Calculated properties

Formula & Space group & System & Method & Remark & Result & experiment \\
\hline
CaCuSb & P63/mmc & - & PET-MAD-S 1.6 (machine-learned potential) & - & volume 23.4 Å3/atom & volume 23.29 Å³/atom (diffraction) \\
LiZn3 & P63/mmc & - & GGA-PBEsol & - & computed energy band gap 0.00 eV & - \\
B2 ruthenium aluminide & Pm-3m & +0.8% biaxial strain in the (001) plane & GGA-PBEsol & - & product of resistivity and electron mean free path in the ab plane 5.600 10⁻¹⁶ Ω m²; ρ × λ parallel to the c axis 5.364 10⁻¹⁶ Ω m²; ⟨σ∥⟩ (tension positive) 2.592 GPa & - \\
hexagonal tungsten carbide & P-6m2 & at 5 GPa & GGA-PBEsol & without LO-TO splitting & highest-frequency Γ mode without LO–TO splitting 633 cm⁻¹ & - \\
TaTiW2 & P4/mmm & - & GGA-PBE & - & volume 16.6 Å3/atom & - \\
ordered Cd0.5Zn0.5S & R3m & - & GGA-PBEsol & - & B0 68 GPa & - \\
CsCl-type MgY & - & +0.8% uniaxial strain along [110] & MEAM (force field) & - & lowest optical phonon frequency at Γ (imaginary shown as negative) 154.9 cm⁻¹ & - \\
LaPS4 & I-4 & - & PET-OMat-S+D3(BJ) (machine-learned potential) & - & volume 20.7 Å3/atom & - \\
Ti2Ag & I4/mmm & +3% biaxial strain in the (001) plane, other dimensions held & r²SCAN & - & product of resistivity and electron mean free path in the ab plane 19.46 10⁻¹⁶ Ω m²; ρ × λ parallel to the c axis 12.61 10⁻¹⁶ Ω m²; energy relative to the unstrained structure 22.35 meV atom⁻¹; ⟨σ∥⟩ (tension positive) 6.673 GPa & - \\
CdIn2 & Fm-3m & - & GGA-PBEsol & - & B0 43 GPa & - \\
HfZrTi2N4 & Cmmm & - & GGA-PBEsol & - & volume 10.6 Å3/atom & - \\
Sr3Ga3SiGe2H3 & R3 & - & GGA-PBEsol & doubtful & direction-averaged hole mass mh (harmonic mean) 0.305 m₀ & - \\